Computed values

ordered AlP₀.₅As₀.₅ (R3m, #160), biaxially strained by +0.75% in the (0001) plane / GGA-PBEsol / volume per atom 21.9 Å3/atom
NiPSe (Pmn21) / r²SCAN / density of states N(E) averaged over approximately E_F ± 0.2 eV 0.553 states/eV per atom
ScBrI₂ (C2/m, #12) / rVV10 / volume per atom 35.1 Å3/atom
Mo₂VTiO₆ (R3, #146), biaxially strained by +2.4% in the (0001) plane / r²SCAN+D3(BJ)-ATM (remark: doubtful: the cells may be in different spin or electronic states, so their differences needn't come from the stated change) / density of states N(E) averaged over approximately E_F ± 0.2 eV 0.334 states/eV per atom / spin polarisation in the vicinity of the Fermi level 69.65 % / largest local magnetic moment (spin contribution) 1.486 μ_B / E_strain 50.70 meV per atom / mean in-plane stress (negative in compression) 1.292 GPa
MoZr₂C (P6̄m2, #187) / r²SCAN+SOC / density of states N(E) averaged over approximately E_F ± 0.2 eV 0.905 states/eV per atom
La2PtPdP2 (P-6m2), +2% biaxial strain in the (0001) plane, other dimensions held / SOGGA / density of states N(E) averaged over approximately E_F ± 0.2 eV 0.326 states/eV per atom / E_strain 16.03 meV per atom / mean in-plane stress (negative in compression) 6.152 GPa
InPS₄ (I4̄, #82), +0.5% [001] uniaxial strain / GGA-PBEsol / calculated minimum direct band gap 2.396 eV [experiment: unstrained InPS4 (I-4): band gap 3.44 eV]
AlGa₃Mg₂O₈ (R3m, #160), biaxially strained by -0.75% in the (0001) plane / AM05 / calculated E_g 3.36 eV
ordered Mg₀.₇₅Zn₀.₂₅O (P6̄m2, #187), under an applied pressure of 6 GPa / r²SCAN / mean κ_lat (T = 300 K) 40.10 W/mK / phonon thermal conductivity perpendicular to the c-axis at room temperature 35.81 W/mK / lattice thermal conductivity parallel to c (300 K) 48.68 W/mK / direction-averaged lattice contribution to the thermal conductivity at room temperature with every element isotopically pure 42.07 W/mK
Sn₂HgMgAs₃P (P1, #1) / r²SCAN / mean bond length at the P site for 4-fold coordination 2.544 Å
Cu₂CaBaSi₂ (P3̄m1, #164) / GGA-PBEsol / density of states N(E) averaged over approximately E_F ± 0.2 eV 0.685 states/eV per atom / G_Hill 28.69 GPa / Young's modulus (Voigt–Reuss–Hill average) 74.66 GPa / elastic constant C11 113.3 GPa / elastic constant C12 60.76 GPa / elastic constant C13 38.88 GPa
YRh2B2 (Fddd) / r²SCAN / volume per atom 14.2 Å3/atom
Sc₂O₂Se (P3̄m1, #164), cell parameters taken from Sc₂O₂S / r²SCAN / mean distance to the closest neighbouring atom 2.229 Å / average Se-site bond length (6 nearest neighbors) 2.747 Å
SbTe₂Se₃ (Pm, #6) / r²SCAN / crystal density 5.919 g/cc / mean distance to the closest neighbouring atom 2.765 Å / unit cell dimension a 5.718 Å / cell parameter along the b axis 4.033 Å / c lattice constant 7.490 Å / interaxial angle β in the conventional cell 94.21 deg
TaGe2 (I4/mmm) / HSE / density of states N(E) averaged over approximately E_F ± 0.2 eV 0.221 states/eV per atom / ⟨v_F⟩ 9.689 10⁵ m/s
In₄BSb₅ (Imm2, #44) / GGA-PBEsol (remark: without LO-TO splitting) / highest-frequency Γ mode without LO–TO splitting 524 cm^-1